Crystal, Symmetry, System, Functional, Remark, Result, experiment
ordered Sc0.8In0.2N, R-3m, -, PET-OMAD-S (machine-learned potential), -, V/N 11.4 A^3/atom, -
BiCoTi, F-43m, "(110) surface, 8.4 Å thin film", LAK, -, computed electronic band gap 0.41 eV, -
CoNiPt6Si8, Cm, -, DFT (PBEsol), -, electronic density of states near the Fermi level (within about 0.4 eV) 0.257 states/eV per atom; ΔH_mix relative to NiPt3Si4 (Pm) and CoPt3Si4 (Pm) -1.519 meV per atom, -
BiAlSc2O6, R3, -, DFT (PBEsol), -, V/N 11.5 A^3/atom, -
Nb5TaP6, Imm2, "(010) surface, 15.1 Å thin film", DFT (PBE), -, surface energy per unit area 2.66 J/m2, -
Cu2SrO3, Pmmn, "(100) surface, 9.9 Å thin film", DFT (PBE), -, work function 4.36 eV, -
ThSi, Pnma, "Y substituting for Th, 1 in 16", r2SCAN meta-GGA, -, electronic density of states near the Fermi level (within about 0.4 eV) 0.657 states/eV per atom, -
TaMoC2, P-6m2, -, r2SCAN meta-GGA, -, a-axis length 2.976 Å; unit cell dimension c 5.700 Å; crystal density 11.43 g/cm³; mean nearest-neighbour distance 2.215 Å; shortest interatomic distance 2.197 Å, -
C14 Laves phase Li2Ca, -, "(10-10) surface, 5.3 Å thin film", DFT (PBEsol), -, mean nearest-neighbour distance 3.128 Å; film thickness measured between the outermost atomic centers 3.585 Å; shortest interatomic distance 2.959 Å, -
AuGa, Pnma, "(001) surface, 12.9 Å film", DFT (PBE), -, work function 4.22 eV, -
δ′-Ti2N, -, "O(N) defect, substituted fraction x = 1/10", revPBE, -, electronic density of states near the Fermi level (within about 0.4 eV) 0.477 states/eV per atom, -
CdZn3O4, P3m1, "neutral Cd vacancy (site 2 of 2), 48-atom cell", HSE03, doubtful, total magnetic moment per cell 1.983 μB, -
Mo3Se2S4, P1, -, PET-MAD-S 1.6+D3(BJ) (machine-learned potential), -, bulk modulus B0 46 GPa, -
Ti4S4TeSe3, P3m1, -, RPBE, -, electronic density of states near the Fermi level (within about 0.4 eV) 0.318 states/eV per atom, -
Na4Au2SbAs, Amm2, -, PET-OMat-S (machine-learned potential), -, Hill shear modulus 11.30 GPa; Hill-averaged Young's modulus 29.56 GPa; maximum zone-centre phonon frequency ω_max of the modelled cell 207.8 cm^-1; ΔH_mix relative to Na2AuSb (Cmcm) and Na2AuAs (Cmcm) 4.959 meV per atom; VRH Poisson's ratio 0.308; longitudinal acoustic velocity (polycrystalline average) 2.679 km/s, -
MoTiC, P3m1, -, PET-OMat-S (machine-learned potential), -, Hill shear modulus 84.04 GPa; Hill-averaged Young's modulus 222.8 GPa; C11 393.4 GPa; C12 131.2 GPa; C13 125.1 GPa; C33 371.3 GPa, -
cubic CdTe, -, "(110) surface, 7.0 Å thin film", DFT (PBE), -, ionisation energy 5.29 eV, ionisation energy = 5.8 eV ((110) face)
NiCoGeSi, P21, "(001) surface, 9.0 Å thin film", DFT (PBEsol), -, electronic density of states near the Fermi level (within about 0.2 eV) 0.651 states/eV per atom, -
rutile RhO2, -, "(001) surface, 6.2 Å thin film", DFT (PBE), doubtful: the gap is so narrow that the bands may be crossed or inverted, computed electronic band gap 0.10 eV, -
Si2GeSn, P-4m2, -, HSE06@PBE, -, computed widest band gap in the vicinity of the Fermi level 0.677 eV; computed highest occupied to lowest unoccupied eigenvalue gap 0.677 eV, -
SnO2, P-3m1, "freestanding sheet, 3 layers thick", PBE+D3(BJ), -, cleavage energy 0.35 J/m2, -
AgYF4, R-3m, "(11-20) surface, 4.0 Å thin film", DFT-LDA, -, computed minimum vertical band gap 2.876 eV, -
Ba2CoO4, Pnma, "Fe substituting for Co, 1 in 4", r²SCAN+rVV10, not the ground state, total magnetic moment per cell 19 μB; largest local magnetic moment (spin contribution) 2.908 μB, -
AlGa2AsSb2, P3m1, -, r2SCAN meta-GGA, -, formation energy per atom -0.29 eV/atom, -